r²SCAN run on Ru4C (space group P6_3/mmc) finished: formation energy per atom = 0.18 eV/atom
GGA-PBEsol run on K2O (space group Pnma) finished: bulk modulus B_0 = 26 GPa
r²SCAN run on Mn22RuB6 (space group Cm), (10-1) slab finished: surface energy σ = 2.21 J m-2
r²SCAN+rVV10 run on InSn2Sb (space group Pmmn), (101) slab finished: surface energy σ = 0.68 J m-2
r²SCAN run on Na2SnOsO6 (space group C2/m) (remark: the magnetic order is undecided) finished: total magnetic moment per atom = 0.05 Bohr magnetons per atom
r²SCAN run on Mn3Ge (space group Pm-3n) finished: formation energy per atom = -0.08 eV/atom
r²SCAN run on AlBO3 (space group C2/c) finished: bulk modulus B_0 = 265 GPa; vs experiment: AlBO3 (R-3c): bulk modulus 207.2 GPa (synchrotron powder XRD in a diamond anvil cell at room temperature)
HSE run on tetragonal ZrO2 finished: formation energy per atom = -3.57 eV/atom; vs experiment: ZrO2 (α, P21/c): formation enthalpy -1097.5 kJ/mol (298 K)
r²SCAN+rVV10 run on MnZrSe3 (space group R-3) finished: largest atom-resolved magnetic moment = 4.32 μ_B, net magnetization = 0.00 T, energy change from FM to the most stable non-FM ordering = -25 meV per magnetic atom
GGA-PBEsol run on SrSn2Bi2As4 (space group P-3m1) finished: formation energy per atom = -0.30 eV/atom
HSEsol run on Ca2Si (space group Fm-3m) finished: volume = 30.1 Å³/atom
r²SCAN+rVV10 run on BiGeS4 (space group P2_12_12) finished: volumetric mass density = 4.45 g/cm3, ΔE vs. competing phases = 33 meV/atom, E_coh = 3.51 eV/atom
r²SCAN run on La2MoO6 (space group P21/c) finished: shear modulus of elasticity = 55 GPa, elastic modulus = 145 GPa
r²SCAN run on SrCa2Be6Al3P9 (space group P63) finished: calculated band gap = 0.65 eV
r²SCAN run on Mn2Ni2SbAs (space group I-42d) finished: largest atom-resolved magnetic moment = 3.78 μ_B, net magnetization = 0.99 T, absolute value of the spin polarization at E_F = 69 %, energy change from FM to the most stable non-FM ordering = 170.9 meV per magnetic atom
r²SCAN+rVV10 run on Ag2Be2SnS5 (space group P1) finished: calculated lowest direct bandgap = 1.45 eV